First-principles data

GePbCSn (P3m1, No. 156) by LDA => atomic volume 22.3 Å³/atom
orthorhombic HfNbO4 (Pmn21), at a pressure of 2 GPa by GGA-PBE => atomic volume 12.3 Å³/atom
GaAl3N4 (P-4m2), at 20 GPa by MACE-MPA-0+D3(BJ) (machine-learned potential) => atomic volume 9.8 Å³/atom
Ba$_3$Y$_2$O$_5$F$_2$ (I4/mmm, No. 139) by LDA => atomic volume 17.3 Å³/atom
WSSe (R3m, No. 160) by rev-vdW-DF2 => atomic volume 19.3 Å³/atom
MoRuCuAl6 (I4mm) by LDA => atomic volume 16.4 Å³/atom
tetragonal SrTiO$_3$ (I4/mcm, No. 140) by rigid-ion Morse (force field) (remark: doubtful) => atomic volume 12.1 Å³/atom; vs observed: volume = 11.84 Å³/atom (diffraction)
CuSO3 (P21/m) by PBE+D3(BJ) => atomic volume 12.1 Å³/atom
Pb$_3$Ge$_5$ (Pmm2, No. 25) by PET-OMat-S (machine-learned potential) => atomic volume 30.8 Å³/atom
H$_4$FeMnO$_4$ (P2/m, No. 10) by rVV10 (remark: not the ground state) => atomic volume 8.8 Å³/atom
rhombohedral Sb$_2$Se$_3$ (R$\bar{3}$m, No. 166) by PBE+D3(BJ) => atomic volume 26.1 Å³/atom; vs observed: Sb2Se3 (Pnma): volume = 26.92 Å³/atom (diffraction)
Ge5STe4 (I4/mmm) by PET-OMAD-S (machine-learned potential) => atomic volume 24.4 Å³/atom
Ag$_{12}$Sn$_3$Sb (Pmm2, No. 25), ε_[100] = -4.5%, uniaxial by MACE-MPA-0 (machine-learned potential) => atomic volume 19.4 Å³/atom
Sc$_3$AlO$_6$ (Cm, No. 8) by GGA-PBEsol => atomic volume 11.2 Å³/atom
Mg$_4$Ni$_6$SbO$_{12}$ (P1, No. 1) by PBE+U => atomic volume 15.9 Å³/atom
TiTaCSn (P3m1, No. 156) by GGA-PBEsol => atomic volume 17.9 Å³/atom
Nb2Mo2SSe7 (P3m1), -0.5% biaxial strain in the (0001) plane by GFN1-xTB (tight binding) => atomic volume 18.3 Å³/atom
CuAl$_7$ (C2/m, No. 12) by EAM (force field) => atomic volume 14.8 Å³/atom
NbO4 (P4/mcc) by GGA-PBE => atomic volume 10.8 Å³/atom
rock salt RbCl by PET-OMat-S+D3(BJ) (machine-learned potential) => atomic volume 35.8 Å³/atom; vs observed: volume = 35.60 Å³/atom (diffraction)
MnS (Cmc2$_1$, No. 36), ε_[100] = +0.75%, uniaxial by PET-OMat-S+D3(BJ) (machine-learned potential) => atomic volume 21.6 Å³/atom; vs observed: unstrained MnS (F-43m): volume = 21.95 Å³/atom (diffraction)
Tl (Im-3m) by GGA-PBE => atomic volume 31.3 Å³/atom; vs observed: volume = 29.25 Å³/atom (diffraction)
delafossite PdCoO$_2$ (R$\bar{3}$m, No. 166) by SevenNet-0 (machine-learned potential) => atomic volume 11.9 Å³/atom
V$_2$HfCN$_2$ (P3m1, No. 156) by SevenNet-l3i5 (machine-learned potential) => atomic volume 9.9 Å³/atom
CsGeI$_2$Br (Pmmm, No. 47), under an applied pressure of 1 GPa by PW91 => atomic volume 38.4 Å³/atom
MoFe$_2$Al (Fm$\bar{3}$m, No. 225) by SevenNet-l3i5 (machine-learned potential) => atomic volume 12.5 Å³/atom
CoNi$_2$Si$_6$ (Immm, No. 71), (001) biaxial strain, ε = +2.25% by LDA => atomic volume 12.7 Å³/atom
rock-salt PbSe (Fm-3m) by r²SCAN => atomic volume 29.5 Å³/atom; vs observed: volume = 28.67 Å³/atom (298 K, diffraction)
WNb (Pm$\bar{3}$m, No. 221) by MACE-MPA-0 (machine-learned potential) => atomic volume 17.1 Å³/atom
Al$_4$PAs$_2$Sb (Pmm2, No. 25), ε_[100] = +0.8%, uniaxial by GGA-PBEsol => atomic volume 23.8 Å³/atom
TaNbP$_2$ (P3m1, No. 156) by GGA-PBE => atomic volume 19.6 Å³/atom
HfReS$_2$Se$_2$ (P3m1, No. 156), (0001) biaxial strain, ε = +1.5% by rev-vdW-DF2 => atomic volume 21.6 Å³/atom